Calculations on the Ta-Nb compound TaNb4 in No. 139 with PET-OMAD-S (machine-learned potential) yield a frequency of the lowest Γ-point optical mode (negative values denote imaginary frequencies) of 62.64 cm⁻¹.
Calculations on the Ti-Hf-Nb-In compound Ti6HfNb2In3 in No. 65 (+1.2% equibiaxial strain in (001)) with DFT (PBEsol) (remark: without LO-TO splitting) yield a maximum zone-center phonon frequency (no LO-TO splitting) of 240 cm⁻¹.
With r2SCAN+D3(BJ), we obtain for Sc2H2IBr3 in No. 156 a calculated E_gap of 2.4 eV.
Calculations on the Ag-Pt compound AgPt in No. 129 (cell parameters taken from RuPt) with MS1 yield a D(E) averaged from about 0.2 eV below to about 0.2 eV above E_F of 0.804 states/eV per atom and a mean magnitude of the group velocity on the Fermi surface of 4.412 10⁵ m/s.
With DD-r2SCANH, we obtain for Bi2O2Se in No. 139 (2.5 GPa) a calculated direct band gap of 2.292 eV.
With PET-OMat-S (machine-learned potential), we obtain for TiSi2 in P6422 a cell volume per atom of 14 A^3/atom. When TiSi2 (Fddd) is measured, the volume is 14.14 Å³/atom (diffraction).
With r2SCAN meta-GGA, we obtain for yttrium indium gallium nitride (YIn3GaN5) in No. 160 an E_f of -0.4 eV/atom.
Calculations on SiC in No. 156 (+3% biaxial strain in (11-20), no Poisson relaxation) with HSE06 hybrid DFT yield an average nearest-neighbour interatomic distance of 1.907 Å, a shortest bond length from C to its first coordination sphere of 1.906 Å and a longest C bond length in the first coordination shell of 1.942 Å.
With HSE06 hybrid DFT, we obtain for CuAu-type CuGaTe2 a calculated direct band gap of 0.724 eV. When CuGaTe2 (I-42d) is measured, the band gap is 1.2 eV.
Calculations on cesium beryllium chloride (CsBeCl3) in No. 36 with DFT (PBEsol) yield a conduction-band effective mass of 0.43 mₑ.
With HSE06 hybrid DFT, we obtain for La2Ge2Se in R-3m (+2.25% shear strain between [0001] and [11-20]) a D(E) averaged from about 0.2 eV below to about 0.2 eV above E_F of 0.260 states/eV per atom, a total energy per atom referenced to zero strain of 1.890 meV atom⁻¹ and a shear component of the stress tensor of 1.044 GPa.
Calculations on GaAl2NAs2 in No. 44 with PET-OMAD-S (machine-learned potential) yield an E_f of -0.5 eV/atom.
Calculations on the Ti-Rh-Pd compound Ti4RhPd in No. 123 with DFT (PBEsol) (remark: without LO-TO splitting) yield a maximum zone-center phonon frequency (no LO-TO splitting) of 326 cm⁻¹.
Calculations on MgHgSi2Sb4 in No. 82 with DFT (PBEsol) yield an E_f of 0.1 eV/atom.
With PET-MAD-S 1.6+D3(BJ) (machine-learned potential), we obtain for Fr2Cs3NaH6 in Cm a cell volume per atom of 29 A^3/atom.
With r2SCAN meta-GGA, we obtain for cesium potassium hydride (CsKH2) in No. 160 a density of 2.687 g/cc, an average nearest-neighbour interatomic distance of 2.939 Å, a lattice constant a of 4.138 Å, a c of 21.75 Å and an average distance from the K site to its 6 nearest neighbors of 2.891 Å.
With evGW@r2SCAN, we obtain for CaAg2SiSTe3 in No. 8 a calculated direct band gap of 2.508 eV.
Calculations on palladium copper bismuth oxide (PdCuBiO) in No. 129 with DFT (PBEsol) yield a D(E) averaged from about 0.2 eV below to about 0.2 eV above E_F of 0.461 states/eV per atom, a single-crystal elastic constant C11 of 134.9 GPa, a single-crystal elastic constant C12 of 96.86 GPa, a single-crystal elastic constant C13 of 18.36 GPa, a single-crystal elastic constant C33 of 34.54 GPa and a single-crystal elastic constant C44 of -2.14 GPa.
With M05, we obtain for InAl2PAs2 in No. 119 (uniaxial strain ∥ [110]: -3%, transverse dimensions constant) a calculated direct band gap of 2.980 eV.
With r2SCAN+D3(BJ)-ATM+SOC, we obtain for Fr2Se2S in No. 36 a conduction-band effective mass of 0.59 mₑ.
With HSE06 hybrid DFT, we obtain for niobium vanadium carbide (NbV2C2) in No. 166 a frequency of the lowest Γ-point optical mode (negative values denote imaginary frequencies) of 162.0 cm⁻¹.
With r2SCAN meta-GGA, we obtain for hafnium silicide (HfSi2) in No. 181 a cell volume per atom of 16 A^3/atom. Experiment gives HfSi2 (Cmcm) a volume of 16.23 Å³/atom (diffraction).
With r2SCAN meta-GGA, we obtain for ZrTaRu2 in Fm-3m a D(E) averaged from about 0.2 eV below to about 0.2 eV above E_F of 0.809 states/eV per atom, a mean magnitude of the group velocity on the Fermi surface of 4.078 10⁵ m/s, a direction-averaged Drude plasma frequency of 5.125 eV and a product of resistivity and electron mean free path, averaged over directions of 10.09 10⁻¹⁶ Ω m².
With DFT (PBEsol), we obtain for Hf2Ti3VIn2C2 in No. 69 (remark: doubtful: the cell and its end members may not have kept one structure) an alloy formation enthalpy from the P4/mmm parent compounds HfTi2InC and HfV2InC of 3.815 meV atom⁻¹.